Calculated properties

[MACE-MPA-0 (machine-learned potential)] cubic ordered Cd0.75Hg0.25Te (P-43m): highest zone-centre vibration of the computed cell = 128.2 cm⁻¹, energy of mixing from CdTe and HgTe in the F-43m structure = 0.915 meV/atom
[PBE+D3(BJ)] monoclinic ordered Na0.5Li0.5NbBr6 (Pc), atomically thin sheet, 2 layers (remark: doubtful): ionization potential = 6.60 eV
[EAM (force field)] monoclinic MgPb (C2/m), (001) surface plane, 5.4 Å film: surface energy = 0.52 J/m²
[r2SCAN meta-GGA] PaSb2, film, in (100) orientation,, about 9 Å thick, with Pb for the outermost Sb (remark: doubtful): work function = 3.84 eV
[SCAN] WMoSe2Te2 (P3m1), Cr substituting for W, 1 in 4 (remark: doubtful: it includes the strain energy of another functional's geometry): substitution energy = 0.39 eV
[r2SCAN meta-GGA] cubic Li4Na3AgS4 (P-43m) (remark: doubtful: it includes the strain energy of another functional's geometry): formation energy = -1.19 eV per atom
[GGA-PBE] hexagonal AlHfN2F (P-6m2), (11-20) surface plane, 8.3 Å film: mean distance to the nearest neighbour = 1.865 Å, distance between the film's outermost nuclei = 9.264 Å, shortest distance between two atoms = 1.747 Å
[r2SCAN meta-GGA] LiPd2Cu (Fm-3m), (110) surface, 6.4 Å film (remark: doubtful: it includes the strain energy of another functional's geometry): surface energy = 1.34 J/m²
[PBE+D3(BJ)] In3GaSe4 (P3m1): lattice constant a = 3.954 Å, lattice constant c = 16.55 Å, density = 5.409 g/cm³, mean distance to the nearest neighbour = 2.612 Å, mean distance from Ga to its 4 nearest neighbours = 2.558 Å
[DFT-LDA] Co2ZrSi2 (I4/mmm): formation energy = -0.86 eV per atom
[DFT-LDA] E-phase TiNiSi, (100) surface plane, 9.2 Å film: density of states within about 0.2 eV of the Fermi level = 0.720 states/eV per atom
[WC] orthorhombic tridymite (SiO2) (C2221), (110) surface plane, 4.4 Å film: theoretical smallest direct gap = 5.471 eV [experimental value: bulk SiO2 (P42/mnm): optical gap 8.75 eV (single crystal, 290 K, optical absorption threshold)]
[GGA-PBEsol] monoclinic ordered Mg0.8Zn0.2O (C2/m), (100) surface plane, 4.3 Å film: ionization potential = 4.38 eV
[SevenNet-0 (machine-learned potential)] SC16 AlAs, neutral As-on-Al antisite defect, 32-atom cell, Al-rich: formation energy = 1.48 eV
[MACE-MPA-0 (machine-learned potential)] Zr3NbMo2N6 (Cm): formation energy = -0.99 eV per atom
[PET-MAD-S 1.6 (machine-learned potential)] rhombohedral In2CTe (R3m), (11-20) surface plane, 7.9 Å film: surface energy = 0.55 J/m²